First-principles data

According to r2SCAN, the potassium aluminum phosphide K₃AlP₂ [Ibam, orthorhombic] ((001) biaxial strain, ε = +0.8%) has a longest distance from K to its first shell of neighbours of 3.871 Å and a strain normal to the (001) plane of -0.367 %. At the r²SCAN+D3(BJ) level, the zirconium oxide Zr₂O [P3̄1m, trigonal] shows a volume of 16 Å³ per atom. At the HISS level, Mg2Pb3S3Se2 [R-3m] shows a lowest optical phonon at the zone centre (negative if imaginary) of 33.66 cm⁻¹. At the PET-MAD-S 1.6 (machine-learned potential) level, intermetallic Hf₂ZrGa₃Al₆ [Fmmm, orthorhombic] (+1.6% equibiaxial strain in (001), other strain components zero) shows a lowest optical phonon at the zone centre (negative if imaginary) of 66.37 cm⁻¹. According to MACE-MPA-0 (machine-learned potential), intermetallic V₃In [P4/mmm, tetragonal] has a highest zone-centre vibration of the computed cell of 190.3 cm⁻¹. According to BEEF-vdW, VNb [Fd-3m] (remark: without LO-TO splitting) has a top optical phonon of 234 cm⁻¹. At the PBEsol level, antiperovskite Ca₃NBi [Pm3̄m, cubic] shows a lattice constant a of 4.843 Å, a density of 5.017 g/cm³, a mean distance to the nearest neighbour of 2.622 Å, a shortest distance from N to its first shell of neighbours of 2.422 Å and a longest distance from N to its first shell of neighbours of 2.422 Å. As measured, it has a = 4.888 Å (powder X-ray diffraction). At the MACE-MPA-0+D3(BJ) (machine-learned potential) level, Ag₂GaBO₄ [I4̄, tetragonal] (+1.5% equibiaxial strain in (001), other strain components zero) shows an energy relative to the unstrained cell of 4.747 meV/atom and a mean in-plane stress, positive in tension of 4.267 GPa. At the PBEsol level, CdHg₂Se₂Te [Cmc2₁, orthorhombic] shows a volume of 30 Å³ per atom. At the vdW-DF2 level, GaAl₃PAs₃ [Cm, monoclinic] ((010) biaxial strain, ε = -0.5%) shows a volume of 24 Å³ per atom. At the SevenNet-l3i5+D3(BJ) (machine-learned potential) level, Mg₃CdO₂S₂ [C2, monoclinic] shows a shear modulus (Hill average) of 23.11 GPa, a Young's modulus (Hill average) of 62.72 GPa, a Poisson's ratio (Hill average) of 0.357, a longitudinal speed of sound in a polycrystal of 5.520 km/s, a transverse speed of sound in a polycrystal of 2.604 km/s and an elastic Debye temperature of 338.4 K. At the PBEsol level, stannite copper zinc germanium selenide shows a bulk modulus of 70 GPa. At the PBEsol level, the copper thallium aluminum sulfide Cu₂TlAlS₄ [I4̄2m, tetragonal] shows a calculated band gap of 0.0 eV. At the PET-OMat-S (machine-learned potential) level, intermetallic Sc₅Co₄Pd [P4/mmm, tetragonal] shows a shear modulus (Hill average) of 45.05 GPa, a Young's modulus (Hill average) of 119.0 GPa, an elastic constant C11 of 165.2 GPa, an elastic constant C12 of 70.49 GPa, an elastic constant C13 of 92.22 GPa and an elastic constant C33 of 159.4 GPa. At the HSE06 level, α-bismuth(III) oxide shows a calculated band gap of 3.4 eV. Measurements on it find a band gap of 2.8 eV (approximate). According to SevenNet-0 (machine-learned potential), Sr2BaIn [P4mm] has a bulk modulus of 18 GPa. According to HSE06, intermetallic TaMo₂ [Cmmm, orthorhombic] has a calculated band gap of 0.0 eV. According to LAK, SrAsH [P2₁/m, monoclinic] ((010) biaxial strain, ε = -1.6%) has a calculated smallest direct gap of 1.222 eV. According to PBEsol, the molybdenum zirconium selenide Mo₃ZrSe₈ [P3̄m1, trigonal] has a density of states within about 0.4 eV of the Fermi level of 0.566 states/eV per atom. At the AM05 level, copper disulfide [Pnnm, orthorhombic] shows a density of states within about 0.2 eV of the Fermi level of 0.416 states/eV per atom. At the vdW-DF3-opt1 level, intermetallic Pt₂Ag₂Zn [I4/mmm, tetragonal] shows a calculated band gap of 0.0 eV. According to MS-PBEl, the zirconium molybdenum silicide ZrMoSi₂ [P2₁/m, monoclinic] (using the ZrTiSi₂ cell parameters) has a density of states within about 0.2 eV of the Fermi level of 0.673 states/eV per atom. According to r2SCAN, MoNb2N3 [P63/mmc] has a density of 8.576 g/cm³, a mean distance to the nearest neighbour of 2.186 Å, a lattice constant a of 2.948 Å, a lattice constant c of 16.66 Å and a mean distance from the Mo site to its 6 nearest neighbours of 2.169 Å. At the HSE06 level, intermetallic BaCaZn₂Cd₂ [P3̄m1, trigonal] (remark: without LO-TO splitting) shows a top optical phonon of 171 cm⁻¹.